First-principles data

r2SCAN gives Sr2Pd3Ge (R-3m) a N(E_F) of 0.43 per eV per atom.
r2SCAN gives PdCr2S4 (Fd-3m) an electric field gradient (EFG) V_zz at palladium nuclei of 0.00 ×10²¹ V/m², an electric field gradient (EFG) V_zz at chromium nuclei of -0.74 ×10²¹ V/m², an electric field gradient asymmetry η at the chromium nucleus of 0.00, a magnitude of C_Q(Cr) of 2.68 MHz, a highest nuclear quadrupole resonance frequency of chromium of 1.34 MHz and an electric field gradient (EFG) V_zz at sulfur nuclei of 4.28 ×10²¹ V/m².
r2SCAN predicts that Pt14AgSb (Cmmm) has an atomic volume of 15.8 A^3/atom.
r2SCAN shifted to the HSE06 gap gives SrOsF6 (P-1) a calculated blueshift of the absorption onset from the bandgap of 1.35 eV, a direct absorption edge (α = 10 μm⁻¹) of 6.56 eV, a coefficient of direct absorption for 589 nm light of 0.00 per μm and an ideal solar cell efficiency for a 0.5 μm thick absorber with direct absorption only of 1.5 %.
r2SCAN gives ZrNb5C4 (C2/m) a shear modulus μ of 108 GPa, an elastic modulus of 281 GPa, a Poisson ratio (ν) of 0.30, a theoretical density of 7.43 g/cc, a bulk modulus B of 230 GPa and an A_U of 0.61.
r2SCAN+rVV10 shifted to the HSE06 gap predicts that Ba3SmInS6 (R-3c) (remark: 4f levels left out) has a direct absorption edge (α = 1 μm⁻¹) of 3.57 eV, a calculated blueshift of the absorption onset from the bandgap of 0.17 eV, a direct absorption edge (α = 10 μm⁻¹) of 3.73 eV, a coefficient of direct absorption for 589 nm light of 0.00 per μm and an ideal solar cell efficiency for a 0.5 μm thick absorber with direct absorption only of 1.0 %.
r2SCAN predicts that TiSbS2 (C2/c) has a bare Drude plasma energy of 4.82 eV, a lowest principal unscreened plasma frequency of 3.86 eV, a lowest plasmon frequency of 7.69 eV, a −Re(ε)/Im(ε) at a wavelength of 633 nm of 0.51, a total solar absorptance of an opaque surface of 42 % and a visible transmittance T_vis at a film thickness of 10 nm of 45 %.
r2SCAN+rVV10 shifted to the HSE06 gap gives Rb4Ag2BiSb (Amm2) a RI (long-wavelength limit) of 2.68, an electronic dielectric constant of 7.16, a refractive index at 589 nm of 3.69, an optical birefringence (λ → ∞) of 0.470, a 589 nm birefringence of 1.009 and a direct absorption edge (α = 1 μm⁻¹) of 2.10 eV.
r2SCAN predicts that ScFe3B2 (P6/mmm) has a partial DOS of Sc 3d states at E_F per eV and Sc atom of 0.18, a partial DOS of Fe 3d states at E_F per eV and Fe atom of 0.62 and a partial DOS of B 2p states at E_F per eV and B atom of 0.13.
r2SCAN gives Ta2Fe3Al (P63/mmc) (remark: metallic, and in good metals electrons carry most of the heat) a B/G of 1.70, a longitudinal elastic wave velocity (v_l) of 5.47 km s⁻¹, a transverse sound velocity of 3.14 km s⁻¹, a v_m of 3.49 km s⁻¹, a T_Debye of 434 K and a lower limit of lattice thermal conductivity of 1.1 W m⁻¹ K⁻¹.
r2SCAN+rVV10 gives C5H5CoN2S2 (P21/c) an atomic volume of 11.6 A^3/atom. As measured, C5H5CoN2S2 (P21/c) has a volume of 12.05 Å³/atom (150 K, diffraction).
r2SCAN predicts that Pd3Pt4Sb (I4/mmm) has a real dielectric function ε_1(633 nm) of -11 and an optical dielectric constant (imaginary part, 633 nm) of 23.
r2SCAN predicts that Ca2RuSnN (P4/mmm) has a K_0 of 77 GPa.
r2SCAN predicts that La3In7 (Cmmm) has a K_0 of 48 GPa.
r2SCAN gives Sc8PTe4Se3 (R-3m) a shear modulus μ of 43.8 GPa, an elastic modulus of 110 GPa, a Poisson ratio (ν) of 0.26, a theoretical density of 5.21 g/cc, a bulk modulus B of 76.7 GPa and an A_U of 0.85.
HSE06 predicts that Pa(SO4)2F (P-3m1) has a calculated bandgap of 3.62 eV.